{"compound": "tetragonal Ga₂S₂Te", "space_group": "#109", "system": "at 1 GPa", "method": "PBEsol", "remark": "without LO-TO splitting", "highest-frequency Γ mode without LO–TO splitting [cm^-1]": 396}
{"compound": "tetragonal ZrVSe₄", "space_group": "#123", "method": "PBE", "remark": "doubtful: it includes the strain energy of another functional's geometry", "formation energy from the elements [eV atom⁻¹]": -0.7}
{"compound": "orthorhombic SbBr₄", "space_group": "#65", "method": "PBEsol+D3(BJ)", "remark": "doubtful: it includes the strain energy of another functional's geometry", "formation energy from the elements [eV atom⁻¹]": -0.7}
{"compound": "InBTeF4", "space_group": "F-43m", "system": "on the lattice of InBSeF4", "method": "r²SCAN", "calculated band gap [eV]": 0.0}
{"compound": "orthorhombic ordered Sn₀.₅Ge₀.₅", "space_group": "#53", "system": "+1% biaxial strain in the (001) plane, other dimensions held", "method": "r²SCAN", "average distance from each atom to its closest neighbor [Å]": 2.585, "smallest first-neighbour distance of tin [Å]": 2.670, "maximum distance from Sn to its first-shell neighbors [Å]": 2.842}
{"compound": "hexagonal Ni₈In₃Bi", "space_group": "#187", "method": "vdW-DF-C09", "volume per atom [Å³/atom]": 14}
{"compound": "trigonal Ta₄CN", "space_group": "#149", "system": "+1.6% biaxial strain in the (11-20) plane", "method": "PBEsol", "volume per atom [Å³/atom]": 14}
{"compound": "SbVTe₄", "system": "two-dimensional crystal, +3% uniaxial strain in its plane, at right angles to a shortest lattice vector", "method": "PBE", "a [Å]": 3.708, "lattice parameter b [Å]": 7.546, "average distance from each atom to its closest neighbor [Å]": 2.779, "z_max − z_min of the atomic positions [Å]": 3.416, "smallest first-neighbour distance of tellurium [Å]": 2.726, "maximum distance from Te to its first-shell neighbors [Å]": 3.035}
{"compound": "monoclinic ordered NiGe₀.₅Si₀.₅", "space_group": "#4", "method": "PBE", "near-Fermi-level density of states (DOS, window half-width ≈ 0.2 eV) [states/eV per atom]": 0.389}
{"compound": "rhombohedral cesium hexafluoroarsenate (CsAsF₆)", "space_group": "#148", "method": "GLLB-SC", "calculated band gap [eV]": 9.0}
{"compound": "trigonal strontium cerate (SrCeO₃)", "space_group": "#156", "method": "SevenNet-0 (machine-learned potential)", "formation energy from the elements [eV atom⁻¹]": -3.1, "measured": "SrCeO3 (Pnma): formation enthalpy = -1687 kJ/mol (298.15 K, solution calorimetry in HCl + KI)"}
{"compound": "GeSi2O6", "space_group": "C2", "system": "-0.8% biaxial strain in the (100) plane", "method": "PBEsol", "volume per atom [Å³/atom]": 13}
{"compound": "TiSiC2", "space_group": "P-4m2", "method": "PBEsol", "volume per atom [Å³/atom]": 12}
{"compound": "monoclinic AuAlSSe", "space_group": "#9", "method": "SCAN", "remark": "doubtful: it includes the strain energy of another functional's geometry", "formation energy from the elements [eV atom⁻¹]": -0.7}
{"compound": "orthorhombic ordered Sn₀.₅Ge₀.₅O₂", "space_group": "#71", "method": "PBE", "formation energy from the elements [eV atom⁻¹]": -1.6}
{"compound": "orthorhombic Cu₃CTe", "space_group": "#47", "method": "PBE", "wavenumber of the lowest-lying optical phonon at the Brillouin zone centre (negative if imaginary) [cm^-1]": 67.08}
{"compound": "tantalum diselenide (TaSe₂)", "system": "two-dimensional crystal, on the lattice of TaS2", "method": "r²SCAN", "D(EF) [states/eV per atom]": 0.687}
{"compound": "hexagonal manganese(II) telluride", "method": "MS2", "maximum site-projected spin moment [μ_B]": 4.073, "measured": "ordered moment = 5 μB (NiAs type, for Mn)"}
{"compound": "trigonal Y₂LuScO₆", "space_group": "#156", "system": "+0.75% biaxial strain in the (0001) plane", "method": "SevenNet-0 (machine-learned potential)", "volume per atom [Å³/atom]": 13}
{"compound": "trigonal YScAl₂O₆", "space_group": "#164", "method": "SevenNet-0+D3(BJ) (machine-learned potential)", "incompressibility [GPa]": 186}
{"compound": "hexagonal KSnAs", "space_group": "#194", "method": "PBEsol", "remark": "doubtful", "near-Fermi-level density of states (DOS, window half-width ≈ 0.2 eV) [states/eV per atom]": 0.518}
{"compound": "orthorhombic AgMg₂GaSe₄", "space_group": "#31", "system": "+3.6% biaxial strain in the (010) plane, other dimensions held", "method": "optB86b-vdW", "harmonic mean of the directional hole effective masses [m0]": 0.438}
{"compound": "tetragonal Fe₃Pd₂", "space_group": "#123", "system": "on the lattice of Fe3Ni2", "method": "PBE", "near-Fermi-level density of states (DOS, window half-width ≈ 0.2 eV) [states/eV per atom]": 0.782, "spin polarization near the Fermi level [%]": 0.17, "maximum site-projected spin moment [μ_B]": 2.724}
{"compound": "tetragonal silver antimony selenide (AgSbSe₂)", "space_group": "#123", "system": "+0.75% uniaxial strain along [110]", "method": "PBE", "near-Fermi-level density of states (DOS, window half-width ≈ 0.2 eV) [states/eV per atom]": 0.283, "average electron speed at the Fermi level [10⁵ m/s]": 4.192}